Computed values

We ran HSE06+D3 on rhombohedral gallium monosulfide [R3m] and found that its calculated band gap is 2.2 eV. When GaS (3-layer polytype, R3m) is measured, the band gap is 2.53 eV (nanostructure, optical). We ran HSE06 on rhombohedral Ba₃SrHfO₆ [R3̄c] and found that its calculated direct gap Eg^dir is 5.07 eV, its bandgap calculated with spin–orbit coupling (SOC) is 4.97 eV, its crystallographic density Dx is 6.63 g/cm3 and its energy above the lowest-energy combination of other phases is 31 meV atom⁻¹. We ran r2SCAN on orthorhombic Y₃AlO₆ [Cmc2₁] and found that its separation between the STH level and the top of the valence band is 1.96 eV and its self-trapping energy for holes is 0.62 eV. We ran HSE06 with spin-orbit coupling on monoclinic La₃BiS₆ [P2₁/m] and found that its HSE06 direct–fundamental gap difference including SOC is 0.03 eV and its spin–orbit lowering of the HSE06 gap Eg is 0.03 eV. When monoclinic BaMgPb₁₁ [C2/m] is calculated with r2SCAN+rVV10, the shear modulus μ is 9 GPa and the E-modulus is 24 GPa. When orthorhombic Ga₄Sb₂O₉ [Pbam] is calculated with r2SCAN, the compression modulus is 108 GPa. We ran r2SCAN+rVV10 on orthorhombic Rb₃InSb₂ [Ibam] and found that its volume per atom is 42 Å³/atom. We ran r2SCAN on layered perovskite SRO214 [I4/mmm] (nonmagnetic calculation) and found that its E_f is -2.3 eV/atom. We ran PBEsol on hexagonal BaNbS₃ [P6₃/mmc] and found that its compression modulus is 57 GPa. When tetragonal Ti₂PdCu₂ [P4/nmm] is calculated with r2SCAN, the E_f is -0.3 eV/atom. We ran r2SCAN on the (110) tetragonal NdMn₄Si₂ surface [P4₂/mnm] and found that its E_surf is 1.6 J/m². We ran G0W0 with spin-orbit coupling on monoclinic Zn₃Ta₂O₈ [C2/c] and found that its calculated band gap is 5.9 eV. When it is measured, the band gap is 4.5 eV (powder, UV-Vis diffuse reflectance).